Computed values

Compound; Symmetry; Case; Theory; Remark; Average volume per atom [A^3/atom]; lab value
tetragonal iron disilicide (FeSi2); I4/mcm; -; HSE06; not the ground state; 12.3; FeSi2 (P4/mmm): volume = 12.88 Å³/atom (diffraction)
monoclinic Br2 Cs1 F1 Ge1; P21/m; -; r²SCAN; -; 30.2; -
Zr3GeO8; I-42m; -2% biaxial strain in the (110) plane; PBEsol; -; 10.6; unstrained Zr3GeO8 (I-42m): volume = 10.91 Å³/atom (diffraction)
monoclinic Ag3 Cd1 Pt6; Pm; +1.5% equibiaxial strain in (010); PBEsol; -; 15.9; -
tetragonal Ag1 Au1 Sb1; P4/nmm; -; r²SCAN; -; 21.4; -
monoclinic Ac4 S1 Se3 Te2; Cm; -; PBEsol; -; 33.8; -
hexagonal Al1 As3 In2; P6322; -; PBEsol+D3(BJ); -; 20.7; -
Mg3Zn3S5Se; P3m1; -; r²SCAN; -; 21.7; -
LiBeAs; P4/nmm; -1.5% biaxial strain in the (100) plane; PET-OMat-S (machine-learned potential); -; 14.1; unstrained LiBeAs (P4/nmm): volume = 14.57 Å³/atom (diffraction)
orthorhombic Ge2 O8 Ti1 Zr1; Immm; at 10 GPa; PET-OMat-S (machine-learned potential); -; 10.4; -
Na2MgSiSe4; I-42m; -; r²SCAN; -; 23.4; -
cubic lead monoxide (PbO); Fm-3m; -; r²SCAN; -; 17.7; PbO (P4/nmm): volume = 19.67 Å³/atom (182 K, diffraction)
Mg2Zn2S3Se; Pm; -0.8% uniaxial strain along [010]; PBEsol+D3(BJ); -; 21.0; -
cubic Al1 As1 Ca2 O6; Fm-3m; -; LDA; -; 9.9; -
stannite-type CCdTS; -; [100] axis strained uniaxially by +2.4%; HSE06; -; 21.6; -
famatinite-type Cu3AsSe4; -; -; PBEsol; -; 21.0; -
β-cristobalite-type GeO2; I-42d; -; PBEsol+D3; -; 15.0; GeO2 (P42/mnm): volume = 9.23 Å³/atom (diffraction)
rhombohedral H6 Pd1 Sr1; R-3m; [0001] axis strained uniaxially by -0.75%; WC; -; 9.7; -
tetragonal C2 Cu1 Na1; P4/mmm; -; HSE06; -; 17.8; -
orthorhombic As2 Ca1 Mn1 Rh1; F222; -; PBEsol; doubtful: it relaxed to a cell whose proportions differ from the given one's by over 8%; 17.0; -
cubic Ir2 Pb3 Sn1; Pn-3m; -; HSE06; -; 23.3; -
trigonal As1 Ga2 In1 N2; P3m1; -; vdW-DF-cx; -; 16.7; -
tetragonal Ag2 Cu1; I4/mcm; -; rMS-RPBEl; -; 15.8; -
CaMn2P2; P-3m1; -1.5% uniaxial strain along [0001]; HISS; doubtful; 21.0; -